DFT results

crystal; space group; case; experiment; functional; remark; cell volume per atom [Å3/atom]
RaSb2O6; P-31m; -; -; LAK; -; 16.6
Pt3ZrTeSe7; P3m1; P = 1 GPa; -; GFN1-xTB (tight binding); doubtful: it relaxed to a cell whose proportions differ from the given one's by over 8%; 19.9
Ag3AsO4; P-43n; -2% biaxial strain in the (001) plane; unstrained Ag3AsO4 (P-43n): volume 14.31 Å³/atom (diffraction); PET-MAD-S 1.6 (machine-learned potential); -; 14.4
TiNbRh6In4; Fmmm; -; -; r2SCAN; -; 16.3
PtPd2NiGe4; Pm; -; -; PBEsol; -; 15.3
Fe3Co2PtNi2; Fmmm; -; -; PET-OMat-S (machine-learned potential); -; 11.9
C6H14O5; C2; P = 3 GPa; -; LDA; -; 6.3
rock-salt NbC; Fm-3m; -; volume 11.16 Å³/atom (diffraction); optB88-vdW; -; 11.4
B2 titanium aluminide; -; -; -; r2SCAN; -; 16.0
ReNi4; I4/m; -; -; optB86b-vdW; -; 11.3
MgTaAu6; P4/mmm; -; -; HSE06; -; 17.6
Zr4Fe2Pt2SbAs3; C2; -; -; PBEsol; -; 18.2
Ta2Ir5RuGe4; I4/mmm; -; -; MACE-MPA-0 (machine-learned potential); -; 14.8
Mg3Sc4Al; P4/mmm; -; -; AM05; -; 21.7
molybdenum diarsenide; C2/m; -; MoAs2 (C2): volume 16.77 Å³/atom (diffraction); r2SCAN; -; 17.0
dicobalt germanide; Pnma; +0.8% uniaxial deformation along [010]; -; PET-OMat-S (machine-learned potential); -; 11.6
TiCoSi; Pnma; -; -; r2SCAN; -; 12.8
Be2Mg3SSe4; I-4m2; -; -; PET-MAD-S 1.6 (machine-learned potential); -; 21.7
chalcopyrite CuBSe2; -; -3% biaxial strain parallel to (001); -; SOGGA11; -; 16.4
Ta8Co2AlGa; P422; -3% biaxial strain parallel to (001); -; HSE06; -; 15.6
hafnium silicate; I41/amd; -1% biaxial strain parallel to (001); unstrained HfSiO4 (I41/amd): volume 10.73 Å³/atom (diffraction); r2SCAN; -; 10.5
ordered Zr0.5Ti1.5B; P-1; +1.5% biaxial strain parallel to (100); -; PET-MAD-S 1.6 (machine-learned potential); -; 14.5
cristobalite-type germanium dioxide; P41212; -; GeO2 (P42/mnm): volume 9.22 Å³/atom (diffraction); PBEsol; -; 14.9
LuMn6Se8; Fm-3m; -; -; PBEsol; not the ground state; 28.0